1. PbFCl-type BaBrF: r2SCAN+rVV10 atomic volume 24.9 Å^3/atom; vs lab value: volume = 25.20 Å³/atom (diffraction)
2. CaIrSi2 in Cmcm: r²SCAN atomic volume 18.3 Å^3/atom
3. CaCu5 in P6/mmm: r²SCAN atomic volume 14.7 Å^3/atom
4. LaCu in Pnma, spin polarization neglected: r²SCAN atomic volume 24.6 Å^3/atom
5. BSe in R-3m: r²SCAN atomic volume 17.1 Å^3/atom
6. Ba3Sr4O7 in Immm: r2SCANh atomic volume 18.9 Å^3/atom
7. Ba2PdAl in R3m: r2SCAN+rVV10 atomic volume 38.2 Å^3/atom
8. LaRh3 in Pm-3m: r²SCAN atomic volume 17.4 Å^3/atom; vs lab value: LaRh3 (R-3m): volume = 18.06 Å³/atom (diffraction)
9. Ba16Mn7CrO32 in C2/m: r2SCANh atomic volume 14.5 Å^3/atom
10. Ti3Hg3O in Fd-3m: r2SCAN+rVV10 atomic volume 16.6 Å^3/atom
11. Cs2SnTe4 in Pnma: r2SCAN+rVV10 atomic volume 41.7 Å^3/atom
12. SrIn2Se2S2 in Fddd: r2SCAN+rVV10 atomic volume 27.3 Å^3/atom
13. spinel ZnGa2O4: r²SCAN atomic volume 10.4 Å^3/atom
14. MnBe8Si7As12P4 in P1: r²SCAN atomic volume 18.4 Å^3/atom
15. Al7C3N3 in P6_3mc: r²SCAN atomic volume 11.0 Å^3/atom; vs lab value: volume = 10.99 Å³/atom (diffraction)
16. TiO(SO4) in C2/c: r2SCAN+rVV10 atomic volume 11.8 Å^3/atom; vs lab value: TiO(SO4) (Pnma): volume = 12.95 Å³/atom (298 K, diffraction)
17. SrCo2V2O8 in I4_1cd: r2SCAN+U atomic volume 12.2 Å^3/atom
18. NbMo in Cmmm: r²SCAN atomic volume 16.7 Å^3/atom
19. Rb7Na4Ce4CuF24 in P1: r2SCAN+U atomic volume 18.3 Å^3/atom
20. CuIn2AsTe2 in Cc: r²SCAN atomic volume 29.8 Å^3/atom
21. CaSb2Te4 in R-3m: r2SCAN+rVV10 atomic volume 33.0 Å^3/atom
22. Hf4CN in Imma: r²SCAN atomic volume 15.8 Å^3/atom
23. LaRhS3 in Pnma: r²SCAN atomic volume 19.6 Å^3/atom
24. Ba4Cu in Cmce: vdW-DF3-opt2 atomic volume 50.5 Å^3/atom
25. CaNiBN in P4/nmm: r²SCAN atomic volume 11.7 Å^3/atom
26. alpha-Sr2VO4 in I4/mmm: HSEsol atomic volume 12.9 Å^3/atom; vs lab value: volume = 13.22 Å³/atom (diffraction)
27. Sb3TeS6 in P2_1/m: r2SCAN+rVV10 atomic volume 26.6 Å^3/atom
28. Ca5Sn2Bi in I4/mcm: r2SCAN+rVV10 atomic volume 31.3 Å^3/atom
29. Ba2Sr2Bi2S in I4/mmm: r2SCAN+rVV10 atomic volume 39.8 Å^3/atom
30. BaY2NiO5 in Immm: r2SCAN+U+rVV10 atomic volume 13.6 Å^3/atom; vs lab value: volume = 13.63 Å³/atom (294 K, diffraction)
31. LaSiTe3 in P2_1/c: r2SCAN+rVV10 atomic volume 32.1 Å^3/atom
32. NiZn3 in I4/mmm: r²SCAN atomic volume 12.6 Å^3/atom